DFT results

r²SCAN predicts that OsAsTe in P21/c has a formation energy per atom of -0.27 eV/atom. r²SCAN predicts that GaLiPtTi in F-43m has a ρ_calc of 9.37 g/cm^3, an energy above the lowest-energy combination of other phases of -130 meV atom⁻¹ and an atomization energy per atom of 4.56 eV/atom. r2SCAN+rVV10 predicts that AsF6Hg3 in P-31m has a volume of 15.9 Å^3/atom. GW (G0W0 from r2SCAN) gives B14Se5 in Cm (start: r²SCAN) a computed band-gap energy of 3.33 eV. r2SCAN+rVV10 predicts that Cl6CuInRb2 in I4/mmm has a total magnetic moment per atom of 0.00 μ_B/atom. r2SCAN+rVV10 gives AsSbTe4 in P21 an exfoliation energy of 28.3 meV Å⁻². r²SCAN predicts that C40 CrSi2 has a G of 176.4 GPa and a Young modulus of 416 GPa. In experiments on it, the shear modulus is 147 GPa and the Young's modulus is 347 GPa. HSE gives HgCdTe2 in P212121 a computed min. direct gap of 1.26 eV. r²SCAN predicts that Ni5Pr in P6/mmm (remark: 4f moments left out) has a total magnetic moment per atom of 0.31 μ_B/atom. r2SCAN+rVV10 gives TlGdBr6 in F222 a total magnetic moment per atom of 0.00 μ_B/atom. r2SCAN+U gives P2-CoNaO2 in P63/mmc a ρ_calc of 5.06 g/cm^3 and an energy above the lowest-energy combination of other phases of 13 meV atom⁻¹. r²SCAN gives Cs2I6TlY in Fm-3m a total magnetic moment per atom of 0.00 μ_B/atom. r²SCAN gives FeGa5U in P4/mmm a volume of 17.6 Å^3/atom. HSE gives O3U in Pm-3m a computed min. direct gap of 3.65 eV and a ρ_calc of 6.85 g/cm^3. Experimentally, it has a density of 6.67 g/cm³ (δ, X-ray). Experimentally, O3U (P21) has a band gap of 2.17 eV (experimental value quoted from Idriss). HSE gives KAgSe in P63/mmc a computed min. direct gap of 1.13 eV. an optimally tuned hybrid (PBE-based, from PBEsol's permittivity) gives Cs3HoO3 in C2/m (permittivity: PBEsol) (remark: 4f levels left out) a min. direct gap minus Eg (optimally tuned hybrid DFT) of 0.04 eV, a tuned short-range Fock exchange fraction α of 23.9 % and a position variance ⟨r²⟩ − ⟨r⟩² of the tuning Wannier function of 1.65 Å². r²SCAN gives Lu2Pt in Pnma a ρ_calc of 13.06 g/cm^3, an energy above the lowest-energy combination of other phases of -57 meV atom⁻¹, an atomization energy per atom of 5.83 eV/atom and a total density of states (TDOS) at EF of 0.79 per eV per atom. r²SCAN gives B5CHf3 in P-62m a formation energy per atom of -0.81 eV/atom. r2SCAN+rVV10 predicts that Ti5Te4 in I4/m has a formation energy per atom of -0.79 eV/atom. HSE predicts that LiNbWO6 in P-421m has a volume of 11.3 Å^3/atom. In the lab, LiNbWO6 (P-421m) shows a volume of 11.29 Å³/atom (diffraction). r2SCAN+U+rVV10 predicts that CrCsF4 in C2/c has a computed min. direct gap of 3.60 eV. mBJ predicts that Cl6FeLiTl2 in P4/mbm has a computed TB-mBJ direct–fundamental bandgap difference ΔEg of 0.10 eV. r2SCAN+rVV10 predicts that Fe(OH)Cl2·H2O in P21 has a ρ_calc of 2.53 g/cm^3, an energy above the lowest-energy combination of other phases of 16 meV atom⁻¹ and an atomization energy per atom of 3.69 eV/atom. r²SCAN gives FeMnPt5Zr in P4/mmm a volume of 15.3 Å^3/atom.